We ran learned potential, on a structure that it relaxed and DFT didn't on the (210) surface plane of diruthenium phosphide (Ru2P) (#62) and found that its adsorption energy of H by a learned potential, which relaxed the structure is -0.68 eV, its adsorption energy of CH3 by a learned potential, which relaxed the structure is 0.16 eV and its adsorption energy of H less that of CH3 by a learned potential, which relaxed the structure is -0.84 eV.
We ran r2SCAN on Li2PO2N (Cmc21) and found that its formation energy is -2.05 eV/atom.
We ran VASP (PBEsol) on potassium-doped CuGaS2 containing 40 mol% CuAlS2, with a dopant concentration of 10^16 cm⁻³, grown at 950 °C with anion and copper shares of 1 and 1 respectively and found that its supersaturation is 0.428 eV.
When NdPO4 (C222) is calculated with r2SCAN, the formation energy is -3.21 eV/atom. In the lab, NdPO4 (monazite, P21/c) shows a formation enthalpy of -1965 kJ/mol (powder, 298.15 K, high temperature drop solution calorimetry).
When Cu6Hg2Zn3S9 (I-4m2) is calculated with r2SCAN, the density is 5.62 g/cm³, the energy above competing phases is 39 meV/atom, the cohesive energy is 3.20 eV/atom and the states at Fermi level is 0.33 per eV per atom.
When Bi(IO3)2Cl (P-3) is calculated with vdW-DF3-opt2, the density is 5.18 g/cm³ and the energy above competing phases is 107 meV/atom.
When Si: the Si(001) surface with 2 F and 1 Si added, structure 6e2942 is calculated with our DFT code (PBEsol), the energy from the start is -2.91 eV.
We ran r2SCAN on rock-salt terbium monotelluride and found that its density is 8.11 g/cm³, its energy above competing phases is 34 meV/atom and its states at Fermi level is 0.55 per eV per atom.
We ran r2SCAN on Ba2RbCsF6 (#11) and found that its volume is 21.5 Å³/atom.
When InCd2BiO6 (#146) is calculated with r2SCAN, the theoretical band gap is 0.69 eV.
When C-doped hBN (dopants on B sites (-1,0), (0,0) and N sites (-1,-1), (1,1)) at a lattice strain of (+2, 0)% is calculated with ΔSCF with r2SCAN, the triplet above the ground state is 1.27 eV.
When ZrC (B1) at C richness 0.26 is calculated with VASP (PBEsol), the mean surface energy is 1.92 J/m², the share of the leading facets is 77.0 % and the mean surface stress is 2.28 N/m.
When nickel monophosphide (NiP) (#194) is calculated with r2SCAN, the volume is 12.3 Å³/atom. In experiments on NiP (Pbca), the volume is 12.72 Å³/atom (diffraction).
When zinc-blende ZnS is calculated with mBJ, the theoretical excess of the least direct gap over the band gap in mBJ is 0.00 eV.
We ran BEEF-vdW on Pd6As2P (I4/mmm) and found that its volume is 16.6 Å³/atom.
When fluorite-type vanadium dihydride is calculated with PBE, the volume is 6.2 Å³/atom. As measured, it has a volume of 6.49 Å³/atom (diffraction).